Calculated properties

compound	symmetry	case	functional	result	experiment
Fe10MnCo	P-1	-	PET-OMat-S (machine-learned potential)	enthalpy of formation 0.01 eV per atom	-
IrRu	P-3m1	-	DFT-PBEsol	bulk modulus K 368 GPa	-
Ti2AuAg	Pmma	-	DFT-PBEsol	enthalpy of formation -0.29 eV per atom	-
PbTiAs2O8	P-3	-	TASK	direction-averaged hole mass m_h (harmonic mean) 2.784 m0; median optical excitation energy 7.998 eV	-
BeCd6Te7	R3	-	DFT (LDA)	electron effective mass 0.06 m0	-
CdSnP2	Amm2	-	DFT-r2SCAN	mean atomic volume 25.8 Å^3/atom	-
Ti2MoN3	Immm	at 6 GPa	DFT-r2SCAN	calculated bandgap energy 0.00 eV	-
C12H12O4	C2/m	at 1.5 GPa	r2SCAN+D3(BJ)	mean atomic volume 7.9 Å^3/atom	C12H12O4 (C2/m) at ambient pressure: volume 9.20 Å³/atom (293 K, diffraction)
Pb7S3Se3Te	R3m	+1% biaxial strain in the (0001) plane	SevenNet-0 (machine-learned potential)	mean atomic volume 29.7 Å^3/atom	-
Mn2IrO4	P2/m	-	SevenNet-0 (machine-learned potential)	lowest zone-center optical phonon frequency (negative if imaginary) -69.76 cm^-1	-
Ti2AlSi2	Immm	-	GAM	mean atomic volume 14.0 Å^3/atom	-
CdZn	Pm-3m	-	DFT-PBEsol	density ρ 8.218 g/cm³; mean nearest-neighbour distance 2.858 Å; unit-cell parameter a 3.300 Å; mean Cd-site bond distance (CN = 8) 2.858 Å	-